Crystal; Symmetry; System; Theory; Result; experimental value
AsP3; Cm, #8; free-standing 2D crystal, 4-layer stack; DFT (LDA); calculated lowest direct bandgap 0.202 eV; -
O3OsSr; C2/m, #12; (001) surface, d_slab = 8.2 Å; DFT-HSE06; calculated lowest direct bandgap 0.810 eV; -
Cs2KRhF6; Fm-3m; (110) surface, 9.6 Å film; DFT-HSE06; calculated lowest direct bandgap 4.223 eV; -
Cd3S3TeZn; Cm, #8; (010) surface, d_slab = 10.3 Å; HISS; calculated lowest direct bandgap 2.850 eV; -
GaIn4P5; I-4m2, #119; (100) surface, d_slab = 8.2 Å; HSEsol; calculated lowest direct bandgap 1.926 eV; bulk Ga0.2In0.8P (alloy, F-43m): band gap = 1.54 eV (single crystal, 300 K, direct, absorption)
Ag2GeSTe2; Cmc21, #36; (100) surface, d_slab = 19.5 Å; HSEsol; calculated lowest direct bandgap 0.974 eV; -
KLiBr2; Cmcm; (010) surface, 21.7 Å film; DFT-HSE06; calculated lowest direct bandgap 5.273 eV; -
wolframite-type magnesium molybdate; P2/c, #13; (010) surface, d_slab = 17.1 Å; mBEEF; calculated lowest direct bandgap 3.131 eV; MgMoO4 (C2/m): optical gap = 4.97 eV (the energy at which the edge's Urbach tails converge, from 100 to 500 K, by optical absorption, on a single crystal)
BaO3Pd; P63mc, #186; (10-10) surface, d_slab = 14.7 Å; DFT-HSE06; calculated lowest direct bandgap 3.527 eV; -
Ga4SiO8; C2/m; (001) surface, 22.6 Å film; HISS; calculated lowest direct bandgap 3.931 eV; -
FGaS; R3m, #160; free-standing 2D crystal, 2-layer stack; r²SCAN+D3(BJ); calculated lowest direct bandgap 0.862 eV; -
AtCaF; P4/nmm, #129; free-standing 2D crystal, 3-layer stack; HSE06+D3; calculated lowest direct bandgap 4.234 eV; -
KCaBrI2; P21/m; -; HISS+SOC; "calculated lowest direct bandgap 5.204 eV; direction-averaged hole mass m_h (harmonic mean) 1.108 m₀"; -
Ge2SSe; P21/c, #14; -; GW (G0W0 from r²SCAN); calculated lowest direct bandgap 1.437 eV; Ge2SSe (alloy, Pnma): smallest direct gap = 1.38 eV (polarised absorption and photoreflectance)
ClCuSeTe; P21/c, #14; free-standing 2D crystal, 3-layer stack; HSE06+D3; calculated lowest direct bandgap 2.045 eV; -
S6Sn2Zr; P-31m, #162; -; HSE06+D3; calculated lowest direct bandgap 1.727 eV; -